PBEsol predicts that Ca2Pd6B [Fm-3m] (remark: without LO-TO splitting) has a top optical phonon of 523 cm-1.
optB88-vdW predicts that Al3GaP2Sb2 [Amm2, No. 38] has a calculated smallest direct gap of 0.563 eV.
PET-OMat-S (machine-learned potential) gives MoW4Nb3 [P4/mmm, No. 123] (uniaxially strained by -2% along [110]) a volume of 16.7 Å³/atom.
PBEsol gives Al6RuRh5 [Cmmm, No. 65] a density of states within about 0.4 eV of the Fermi level of 0.177 states/eV per atom, a shear modulus (Hill average) of 124.5 GPa, a Young's modulus (Hill average) of 313.2 GPa, a Poisson's ratio (Hill average) of 0.257, a longitudinal speed of sound in a polycrystal of 6.813 km/s and a transverse speed of sound in a polycrystal of 3.894 km/s.
r2SCAN predicts that In3PtPd2Ta3 [P-62m, No. 189] has an energy of formation of -0.15 eV/atom.
SCAN predicts that BiIn [P2/m, No. 10] (P2/m-type order, 50% pairs of dissimilar atoms) (remark: doubtful: it includes the strain energy of another functional's geometry) has an energy of formation of 0.03 eV/atom.
HSE06 predicts that PbRbGeO3F [P-6m2, No. 187] has an energy of formation of -1.59 eV/atom.
vdW-DF-cx predicts that Ag2TaPO6 [C2/m] has a calculated band gap of 2.27 eV.
r2SCAN gives ZnCd3S3Se [Amm2, No. 38] a volume of 24.7 Å³/atom.
LDA gives SnPt2SSe5 [P3m1] a calculated band gap of 0.00 eV.
PBEsol gives Mn5Pd4 [Immm, No. 71] (remark: not the ground state) a density of 9.147 g/cm³, a mean distance to the nearest neighbour of 2.633 Å, a lattice constant a of 2.803 Å, a lattice constant b of 8.308 Å, a lattice constant c of 10.92 Å and a mean distance from the Mn site to its 12 nearest neighbours of 2.713 Å.
r2SCAN+D3(BJ) gives V3Te4Se2 [P3m1, No. 156] a calculated band gap of 0.00 eV.
PET-OMat-S (machine-learned potential) predicts that Cu4Ag3 [I4/mmm, No. 139] ((001)-plane biaxial strain: -1%) has a volume of 14.3 Å³/atom.
EAM (force field) predicts that Fe3Co3Pt2Ni2 [Pm] (remark: doubtful: it relaxed to a cell whose proportions differ from the given one's by over 8%) has a volume of 11.5 Å³/atom.
vdW-DF-cx predicts that GeAl2S4 [C2/m, No. 12] has a hole mass (harmonic mean over directions) of 0.235 m_e.
PBEsol gives CaIn2O4 [I4/mmm] an energy of formation of -1.90 eV/atom.
B3PW91 gives C10H8 [P2_1/c, No. 14] (at a pressure of 0.5 GPa) a calculated band gap of 4.22 eV. In the lab, C10H8 (P21/c) at ambient pressure shows a band gap of 5.5 eV (upper end of the quoted range of measured gaps).
HSE06 predicts that SrNi2Si2 [I4/mmm] has a calculated band gap of 0.00 eV.
r2SCAN predicts that Hg2Zn2Cd2S3Se3 [P1, No. 1] (P1-type order, 50% pairs of dissimilar atoms) has a density of 5.999 g/cm³, a mean distance to the nearest neighbour of 2.468 Å, a lattice constant a of 8.255 Å, a lattice constant b of 8.328 Å and a lattice constant c of 9.261 Å.
r2SCAN+D4 predicts that C2H7N3O2 [P-1] has a volume of 7.7 Å³/atom. As measured, it has a volume of 7.98 Å³/atom (293 K, diffraction).
PBEsol gives CoNi2Mn [I4/mmm, No. 139] an energy of formation of 0.00 eV/atom.
r2SCAN+D3(BJ) predicts that C4H8CuN2O4 [P2_1/c, No. 14] (remark: doubtful) has a mean electron mass of 5.29 m_e.
r2SCAN predicts that Ta6CrOsRu4 [Immm] (at 3 GPa) has a volume of 15.4 Å³/atom.
r2SCANh gives Li4OBr2 [I4/mmm, No. 139] ((110)-plane biaxial strain: +1%) a calculated smallest direct gap of 6.291 eV.